| Crystal | Space group | System | experimental value | Theory | Remark | Result |
|---|---|---|---|---|---|---|
| Y2Cr3Sn5 | P4/mmm, tetragonal | - | - | DFT (r2SCAN) | - | density 6.69 g/cm³; formation energy with respect to competing phases 297 meV per atom; cohesive energy E_c 3.59 eV/atom; D(E_F) 0.53 per eV per atom |
| Li2Sc3AsS4 | R-3m, rhombohedral | - | - | the RPA on formation and cohesion (on r2SCAN's orbitals) | from grey As | formation energy from exact exchange plus RPA correlation (EXX+RPA) -1.90 eV/atom |
| Be15AlSb5O28 | R3m, rhombohedral | - | - | DFT (r2SCAN) | - | formation energy from the elements -2.48 eV/atom |
| SrCa2LaNiFeNb2O12 | Cc, monoclinic | - | - | hybrid DFT (HSE06) | - | average altermagnetic splitting ⟨ΔE⟩ from HSE06 0.062 eV |
| Cu2Te3 | P-3m1, trigonal | spin-restricted | - | r2SCAN+rVV10 | - | cell volume per atom 23.3 A^3/atom |
| P3N5 | P21/c | - | P3N5 (Imm2): volume = 9.25 Å³/atom (diffraction) | DFT (PBEsol) | - | cell volume per atom 11.4 A^3/atom |
| Co3Si5 | Cmcm | - | - | DFT (r2SCAN) | - | highest magnetic moment on any atom 0.31 μ_B; μ_0M 0.00 T; abs((N_↑ − N_↓)/(N_↑ + N_↓)) at E_F 0.00 %; ferromagnetic stabilization energy relative to the lowest competing magnetic order -4.1 meV per magnetic atom |
| TiF4 | Fdd2, orthorhombic | - | - | r2SCAN+rVV10 | - | magnetic moment per atom 0.00 μ_B/atom |
| Fe3CoSb4 | P-3m1 | - | - | DFT (r2SCAN) | - | formation energy from the elements 0.06 eV/atom |
| CrS | P63/mmc, hexagonal | - | - | hybrid DFT (HSE06) | - | calculated bandgap energy 0.00 eV |
| S | P2/c | - | S (β (monoclinic), P21/c): formation enthalpy = 0.3 kJ/mol, or 0.0031 eV/atom | r2SCAN+D4 | - | formation energy from the elements 0.04 eV/atom |
| NaRa4B3N6 | Im-3m, cubic | - | - | DFT (r2SCAN) | - | modulus of rigidity 28 GPa; Young's modulus of elasticity 73 GPa |
| Mn5C2 | C2/c, monoclinic | double counting: fixed, bands: r2scan, kelvin: 600 | - | r2SCAN+DMFT at 600 K with a fixed double counting, paramagnetic | - | calculated paramagnetic-phase band gap from dynamical mean-field theory 0.0 eV; long-time local moment from DMFT 1.75 μ_B; instantaneous local moment from dynamical mean-field theory 2.63 μ_B |
| Cs2CuF6 | I4/mmm, tetragonal | - | - | DFT (r2SCAN) | - | density 4.14 g/cm³; formation energy with respect to competing phases -45 meV per atom; cohesive energy E_c 3.39 eV/atom |
| Hg2SiSF6 | Fd-3m | (331) surface | - | DFT (r2SCAN) | perhaps lowered by a distortion | surface energy γ 0.09 J m⁻² |
| TiVWB3 | Pmn21, orthorhombic | - | - | DFT (r2SCAN) | - | magnetic moment per atom 0.00 μ_B/atom |